[WC] TlSe-type KInS2 (I4/mcm), on the lattice of TlInS2: CBM effective mass = 0.29 m_e
[PBE] CdF2, ultrathin sheet: E_vac − E_VBM = 8.77 eV
[GFN1-xTB (tight binding)] InGa5N6 (P31m), +2% biaxial strain in the (10-10) plane: mean atomic volume = 13.9 Å³ per atom
[PBE] hexagonal YAlO3 (P63/mmc): calculated VBM–CBM gap = 3.73 eV
[r2SCAN] TaAs2 (C2/m): mass density = 10.13 g/cm³, mean NN distance = 2.603 Å, cell parameter a = 9.369 Å, b-axis lattice constant = 3.419 Å, lattice constant c = 7.803 Å, lattice angle β of the conventional cell = 119.8 degrees; vs measured: density = 10.34 g/cm³ (NbAs2 type, X-ray density, X-ray diffraction), a = 9.338, b = 3.385, c = 7.757 Å (monoclinic NbAs2-type, single crystal, 300 K, single-crystal X-ray diffraction, on the paper's own axes)
[HSE06@PBE] Li5Cl4Br (Immm): calculated minimum direct band gap = 6.860 eV
[GW (G0W0 from PBE)] tetragonal PtS, +5.4% shear strain between [110] and [001]: calculated VBM–CBM gap = 1.19 eV; vs measured: unstrained PtS (P42/mmc): optical gap = 0.8 eV (300 K, direct)
[r2SCAN] Ti3VO8 (Cm), -2% biaxial strain in the (001) plane: largest atomic spin magnetic moment = 0.961 μ_B, strain-induced change in total energy = 10.88 meV atom⁻¹, average in-plane normal stress (+ tensile, − compressive) = -7.076 GPa
[non-SCC DFTB (tight binding)] SiO2 (P6222): softest optical mode frequency at q = 0 (negative if unstable) = -52.47 cm-1
[WC] Si4GeSn3 (Cm), +2.4% biaxial strain in the (001) plane: near-Fermi-level density of states (DOS, window half-width ≈ 0.2 eV) = 0.050 states/eV per atom
[rigid-ion Morse (force field)] ZrGeO4 (P-4m2): mean atomic volume = 10.9 Å³ per atom; vs measured: ZrGeO4 (I41/a): volume = 10.41 Å³/atom (diffraction)
[PBE] B1 TaC: near-Fermi-level density of states (DOS, window half-width ≈ 0.2 eV) = 0.321 states/eV per atom, average band velocity magnitude at EF = 9.452 10⁵ m/s